Computed values

PBEsol run on rhombohedral Zn3In2O6 (R3m), (0001) biaxial strain, ε = +1.5% finished: calculated smallest valence-to-conduction band gap at the same k-point = 0.578 eV; vs experiment: unstrained Zn3In2O6 (lamellar, wurtzite-type ZnO slabs interspersed with InO3 lamella, R-3m): band gap = 2.6 eV
HSE06 run on layered LiNbO2, (10-10) biaxial strain, ε = +1% finished: calculated smallest valence-to-conduction band gap at the same k-point = 2.338 eV, strain energy = 2.126 meV per atom, average in-plane normal stress (+ tensile, − compressive) = 3.573 GPa
PBEsol run on rhombohedral Ag2SnCl6 (R-3) finished: calculated smallest valence-to-conduction band gap at the same k-point = 1.720 eV
r2SCANh+SOC run on rhombohedral In2Al3P5 (R3m) finished: calculated smallest valence-to-conduction band gap at the same k-point = 2.742 eV
DD-r2SCANH run on tetragonal BeZnS2 (P-4m2) finished: calculated smallest valence-to-conduction band gap at the same k-point = 4.699 eV
HSE06 run on MgCdSe2 (P-4m2), +0.75% biaxial strain in the (100) plane finished: calculated smallest valence-to-conduction band gap at the same k-point = 2.293 eV
vdW-DF3-opt1 run on trigonal YGa4AlP6 (P3m1) finished: calculated smallest valence-to-conduction band gap at the same k-point = 1.142 eV
HSE12s run on wurtzite BeS (P63mc) finished: calculated smallest valence-to-conduction band gap at the same k-point = 6.274 eV
HISS run on trigonal RaPbSO6 (P312) finished: calculated smallest valence-to-conduction band gap at the same k-point = 3.649 eV
DSH run on tetragonal Na3SbSe4 (I-42m) finished: calculated smallest valence-to-conduction band gap at the same k-point = 3.707 eV
HSE06 run on tetragonal Ga2SiSe (I-42d), (100) biaxial strain, ε = -1% finished: calculated smallest valence-to-conduction band gap at the same k-point = 1.882 eV
revM06 run on monoclinic BiGaO3 (Cm), (001) biaxial strain, ε = +1% finished: calculated smallest valence-to-conduction band gap at the same k-point = 6.151 eV
r2SCAN run on rhombohedral MgGeO3 (R32), lattice fixed to that of MgSiO3 finished: calculated smallest valence-to-conduction band gap at the same k-point = 5.025 eV; vs experiment: unstrained MgGeO3 (Pbca): optical gap = 5.68 eV (polycrystal, 295 K, diffuse reflectance)
HSE06 run on HgSc2SeTe3 (P1) finished: calculated smallest valence-to-conduction band gap at the same k-point = 2.073 eV
HISS run on trigonal W2SnMoS8 (P3m1) finished: calculated smallest valence-to-conduction band gap at the same k-point = 1.442 eV
r2SCAN+D3(BJ) run on monoclinic In3AlS6 (Cm), under +2.4% shear between [100] and [010] (remark: doubtful: the cells may differ in a second way, such as a distortion that only some of them made, so their differences needn't come from the stated change) finished: calculated smallest valence-to-conduction band gap at the same k-point = 1.344 eV
HISS run on monoclinic MgCd2HgTe4 (Pm) finished: calculated smallest valence-to-conduction band gap at the same k-point = 1.579 eV
r2SCAN run on CuAu-ordered CuInS2 (P-4m2), +1% biaxial strain in the (001) plane finished: calculated smallest valence-to-conduction band gap at the same k-point = 0.273 eV; vs experiment: unstrained CuInS2 (chalcopyrite, I-42d): band gap = 1.53 eV (single crystal, 300 K, spectroscopic ellipsometry)
HSE06 run on YSc3Al2N6 (P2/m) finished: calculated smallest valence-to-conduction band gap at the same k-point = 1.391 eV
HSE06 run on monoclinic Ge4SSeTe2 (Pm) finished: calculated smallest valence-to-conduction band gap at the same k-point = 1.224 eV
DD-r2SCANH run on Nb2W2O11 (R-3m) finished: calculated smallest valence-to-conduction band gap at the same k-point = 4.670 eV
HSE06 run on tetragonal LaCuOTe (P4/nmm), lattice fixed to that of AcCuOTe finished: calculated smallest valence-to-conduction band gap at the same k-point = 2.401 eV; vs experiment: unstrained LaCuOTe (P4/nmm): band gap = 2.31 eV (293 K, optical absorption edge)
HSE03 run on tetragonal ZnGa2GeN4 (I-42m), (001) biaxial strain, ε = +4.5% finished: calculated smallest valence-to-conduction band gap at the same k-point = 2.323 eV; vs experiment: unstrained ZnGa2GeN4 (alloy, P63mc): band gap = 3.02 eV
HSE06 run on Cd4ZnS4Se (R3m) finished: calculated smallest valence-to-conduction band gap at the same k-point = 2.135 eV